Calculated properties

vanadium aluminum antimonide V6AlSb [#200]
functional: GGA-PBE
ρ_calc: 6.481 g/cc
mean nearest-neighbor separation: 2.433 Å
lattice constant a: 4.883 Å
Sb-site bond length averaged over the 12 nearest neighbours: 2.754 Å

CuPt-ordered In2PAs [R3m], +2% biaxial strain in the (0001) plane
functional: GGA-PBE
softest optical mode frequency at q = 0 (negative if unstable): 47.71 1/cm

Li4GeO4 [#63]
functional: vdW-DF-cx
effective mass of electrons: 0.56 m₀

barium zirconium titanium oxide Ba2ZrTiO6 [#123], -0.5% equibiaxial strain in (100)
functional: GGA-PBEsol
remark: doubtful
harmonic mean of the directional hole effective masses: 1.166 m₀

gallium aluminum arsenide GaAlAs2 [#8], +2% equibiaxial strain in (001)
functional: PET-OMat-S (machine-learned potential)
mean atomic volume: 24.3 Å3/atom

Ruddlesden–Popper Sr3V2O7, +1% strain applied along the [001] axis
functional: GGA-PBEsol
average lateral strain: -0.242 %

Ga3PAs2 [#119], lattice parameters set to Al3PAs2 values
functional: LAK
harmonic mean of the directional hole effective masses: 0.179 m₀

Ge2VSbSe5 [P3m1]
functional: rev-vdW-DF2
total magnetic moment per atom: 0.22 Bohr magnetons per atom

WMoS2Se2 [#187], -3% equibiaxial strain in (0001)
functional: r2SCAN+rVV10
mean atomic volume: 18.4 Å3/atom

SiGe [P3m1]
functional: SevenNet-l3i5 (machine-learned potential)
mean atomic volume: 22.0 Å3/atom

hafnium zirconium nitride Hf2Zr3N5 [#12], -2.4% equibiaxial strain in (010)
functional: GGA-PBEsol
mean atomic volume: 11.3 Å3/atom

yttrium aluminum oxide YAlO3 [#167]
functional: GW (G₀W₀@PBEsol)
calculated direct gap Eg,dir: 7.280 eV

InGaAsSb [#160], -1.5% equibiaxial strain in (0001)
functional: GGA-PBE
lattice constant a: 4.320 Å
c-axis length: 21.87 Å
ρ_calc: 5.374 g/cc
mean nearest-neighbor separation: 2.638 Å
smallest first-neighbour distance of arsenic: 2.599 Å
longest As–X distance (X = first-shell neighbor): 2.668 Å

gallium yttrium nitride GaYN2 [#160]
functional: MS2
remark: doubtful
harmonic mean of the directional hole effective masses: 1.614 m₀

Zn-In compound Zn5In [#155]
functional: PET-OMAD-S (machine-learned potential)
elastic constant C44: 24.55 GPa

lutetium indium gallium oxide LuInGa2O6 [#146], -0.8% equibiaxial strain in (0001)
functional: PET-MAD-S 1.6 (machine-learned potential)
mean atomic volume: 11.2 Å3/atom

tantalum vanadium oxide TaVO5 [#63], lattice parameters set to TaNbO5 values
functional: optB86b-vdW+U
calculated direct gap Eg,dir: 0.338 eV

Ru-Co-Cu-Al compound RuCoCu4Al6 [#10], under an applied pressure of 4.5 GPa
functional: GGA-PBEsol
electronic DOS in a window of about ±0.4 eV centered on the Fermi energy: 0.424 states/eV per atom

MgSiO3 [#12], +1.5% equibiaxial strain in (100)
functional: MACE-MPA-0 (machine-learned potential)
mean atomic volume: 10.5 Å3/atom
lab value: unstrained MgSiO3 (Pbca): volume = 10.41 Å³/atom (diffraction)

zirconium zinc phosphide ZrZnP [#189]
functional: GGA-PBEsol
mean atomic volume: 15.6 Å3/atom

lead copper sulfide PbCuS2 [#123]
functional: LDA
electronic DOS in a window of about ±0.2 eV centered on the Fermi energy: 0.526 states/eV per atom
average electron speed at the Fermi level: 5.364 10⁵ m/s

Zr6CN5 [#10], +3.6% strain applied along the [100] axis
functional: r²SCAN
lattice constant a: 5.857 Å
b: 3.236 Å
c-axis length: 7.895 Å
ρ_calc: 6.984 g/cc
mean nearest-neighbor separation: 2.297 Å
smallest first-neighbour distance of nitrogen: 2.283 Å

MgTiO3 [P4mm]
functional: SevenNet-l3i5+D3(BJ) (machine-learned potential)
remark: doubtful: the cell is unstable against strain in DFT
elastic constant C11: 175.0 GPa
elastic constant C12: 35.13 GPa
elastic constant C13: 44.12 GPa
elastic constant C33: 90.73 GPa
elastic constant C44: -53.50 GPa

MgPt3O6 [Cmmm]
functional: vdW-DF
formation energy from the elements: -1.13 eV atom⁻¹